Computed values

Cs2InSbBr6 (Fm-3m), -1% biaxial strain in the (111) plane by DFT-PBE -> cell volume per atom 41 Å³/atom
VNbSiN (R3m), at 1.5 GPa by DFT-PBE -> cell volume per atom 13 Å³/atom
carborundum (P63/mmc) by DFT (LDA) -> cell volume per atom 14 Å³/atom [measured: SiC (R3m): volume = 10.36 Å³/atom (diffraction)]
InAlPAs (R3m) by revPBE -> cell volume per atom 25 Å³/atom
orthorhombic germanium(II) sulfide, uniaxial [010] strain of -1% by rev-vdW-DF2 -> cell parameter a 10.56 Å, length of lattice vector b 3.650 Å, c lattice constant 4.314 Å, D_calc 4.180 g cm⁻³, mean distance to the closest neighbouring atom 2.457 Å, minimum first-shell distance around Ge 2.457 Å [measured: GeS (Pnma): a = 10.481, b = 3.646, c = 4.299 Å (diffraction, on the paper's own axes); unstrained GeS (orthorhombic, Pnma): density = 4.24 g/cm³ (single crystal, calculated from X-ray cell)]
GePH6F, 2D sheet by DFT-PBEsol -> distance between the outermost atomic planes 3.390 Å, cell parameter a 5.107 Å
Sr3ZrTiO7 (I4mm) by DFT-PBEsol -> theoretical E_g (direct) 2.095 eV
TaNbSe5 (Cm), uniaxial [001] strain of -1.5% by AM05 -> theoretical E_g (direct) 0.644 eV
ordered Ge0.125Si0.875 (Amm2), under 1.5 GPa pressure by HSE06@PBE -> theoretical E_g (direct) 1.178 eV
Ga4TeSeS2 (P3m1) by r2SCAN+D3(BJ)+SOC -> conduction-band effective mass 0.19 m₀
InGa2BN4 (Cm), under 5 GPa pressure by PBE+D3(BJ) -> cell volume per atom 11 Å³/atom
YScN2 (P4/mmm) by PW91 -> cell volume per atom 13 Å³/atom
Zr3Se2S4 (P-1) by CHGNet 0.3.0+D3(BJ) (machine-learned potential) -> cell volume per atom 23 Å³/atom
SnSi3O8 (P3) by SevenNet-l3i5 (machine-learned potential) -> cell volume per atom 18 Å³/atom
ScRuP (P-62m) by DFT-PBEsol -> density of states within about 0.2 eV of the Fermi energy 0.320 states/eV per atom
ruthenium tribromide, 2D sheet by DFT-PBEsol (remark: without LO-TO splitting) -> highest-frequency Γ mode without LO–TO splitting 246 1/cm
InGa2Al3N6 (Cm) by DFT-PBEsol -> cell parameter a 5.552 Å, length of lattice vector b 9.603 Å, c lattice constant 5.171 Å, D_calc 5.050 g cm⁻³, mean distance to the closest neighbouring atom 1.920 Å, conventional-cell β 90.05 deg
PtNiSi (F-43m) by DFT-PBE -> lowest optical-branch frequency at the BZ center (negative for an imaginary mode) 173.4 1/cm
CuIn (Pm-3m) by PET-MAD-S 1.6 (machine-learned potential) -> formation energy from the elements 0.1 eV atom⁻¹
ferroelectric lithium metatantalate by vdW-DF-C09 -> formation energy from the elements -2.9 eV atom⁻¹ [measured: formation enthalpy = -1419.2 kJ/mol (hexagonal, 298 K)]
TaWSe4 (P2/m) by DFT (LDA) -> formation energy from the elements -0.5 eV atom⁻¹
Hf2CuAl (P3m1) by DFT-PBE -> theoretical energy band gap 0.0 eV
ordered Sn0.3Ge0.3Si0.4 (Imm2) by PET-OMat-S (machine-learned potential) -> cell volume per atom 26 Å³/atom
PtAl3 (R-3m), at the lattice parameters of NiAl3 by DFT-PBEsol -> mean distance to the closest neighbouring atom 2.600 Å, Pt-site bond length averaged over the 6 nearest neighbours 2.568 Å
ordered Si0.5Ge0.5 (P63/mmc) by DFT-PBEsol -> formation energy from the elements 0.3 eV atom⁻¹
Na2NiTiO4 (P2/m), +1.5% (100) biaxial strain, out-of-plane dimension fixed by DFT-PBE (remark: doubtful) -> conduction-band effective mass 1.91 m₀
ordered W0.5Mo0.5Se2 (P-6m2) by PBE+D3(BJ) -> cell parameter a 3.279 Å, c lattice constant 12.76 Å, D_calc 8.326 g cm⁻³, mean distance to the closest neighbouring atom 2.532 Å
PdNi3Ge2Si2 (Pm), at 7.5 GPa by LAK -> density of states within about 0.2 eV of the Fermi energy 0.254 states/eV per atom
Au4InAg (R3), +2% equibiaxial strain in (0001) by DFT-PBEsol -> density of states within about 0.2 eV of the Fermi energy 0.325 states/eV per atom, mean in-plane stress σ_∥ (positive = tensile) 2.948 GPa
V4MnB2Ge (I4/mcm) by DFT-PBE -> cell volume per atom 11 Å³/atom
PbSnO3 (P4mm), at 4 GPa by PET-OMat-S (machine-learned potential) -> ΔH relative to Pm-3m -16.14 meV per atom
ordered In0.75Ga0.25Te, 2D sheet, at the lattice parameters of In3GaSe4 by r2SCAN+D3(BJ) (remark: doubtful) -> electron affinity 3.8 eV